Computed values

thortveitite-type yttrium disilicate, under uniaxial strain of +3% in the [001] direction
functional: DFT (r2SCAN)
V/N: 13.2 Å^3/atom
measured: unstrained Y2Si2O7 (C2/m): volume = 12.91 Å³/atom (100 K, diffraction)